Calculated properties

SnSi6Ge7 in C2, +1% biaxial strain in the (100) plane; GFN1-xTB (tight binding); volume per atom: 23.9 Å³ per atom
hcp cobalt in P6_3/mmc, hexagonal; EAM (force field); volume per atom: 11.1 Å³ per atom [measured: volume = 11.07 Å³/atom (diffraction)]
tetragonal Fe2Co5Ni in P4/mmm, tetragonal; PET-OMat-S (machine-learned potential); volume per atom: 11.1 Å³ per atom
Sc2GaAlO6 in P-6m2, -2.25% uniaxial strain along [1-100]; DFT (PBEsol); volume per atom: 10.6 Å³ per atom